DFT results

Ga<sub>4</sub>Se<sub>3</sub>S [P3m1, no. 156], -2% biaxial strain in the (0001) plane
functional: PBE+D3(BJ)
average volume per atom: 23.1 Å³/atom

In<sub>4</sub>Ga<sub>2</sub>As<sub>3</sub>Sb<sub>3</sub> [Amm2, no. 38]
functional: MACE-MPA-0 (machine-learned potential)
average volume per atom: 25.4 Å³/atom

GeSi<sub>5</sub>N<sub>8</sub> [Pm, no. 6], -1.6% biaxial strain in the (010) plane
functional: DFT (LDA)
average volume per atom: 10.4 Å³/atom

Mn<sub>2</sub>SeTe [P-6m2, no. 187], +1% biaxial strain in the (11-20) plane
functional: PET-OMat-S (machine-learned potential)
average volume per atom: 21.5 Å³/atom

OsSe2 [Pa-3]
functional: DFT-PBEsol
average volume per atom: 17.5 Å³/atom
lab value: volume = 17.52 Å³/atom (diffraction)

Be5Fe2Al4 [C2/m], -1.2% biaxial strain in the (001) plane
functional: PET-OMat-S (machine-learned potential)
average volume per atom: 11.1 Å³/atom

HfTi<sub>2</sub>ZrO<sub>8</sub> [Pmm2, no. 25]
functional: MACE-MPA-0 (machine-learned potential)
average volume per atom: 13.2 Å³/atom

In<sub>3</sub>Al<sub>4</sub>P<sub>3</sub>As<sub>4</sub> [R3m, no. 160], +0.8% biaxial strain in the (0001) plane
functional: PET-OMAD-S+D3(BJ) (machine-learned potential)
average volume per atom: 23.5 Å³/atom

SnGe4SeTe4 [R3m], -0.75% uniaxial strain along [0001]
functional: PET-OMat-S (machine-learned potential)
average volume per atom: 28.3 Å³/atom

VHf<sub>2</sub>TaO<sub>8</sub> [P2/m, no. 10]
functional: DFT-PBE
average volume per atom: 12.1 Å³/atom

SbI2 [I4/mmm]
functional: PBE+D3(BJ)
average volume per atom: 32.2 Å³/atom

MgZnTe<sub>2</sub> [P-4m2, no. 115]
functional: PET-OMat-S (machine-learned potential)
average volume per atom: 32.0 Å³/atom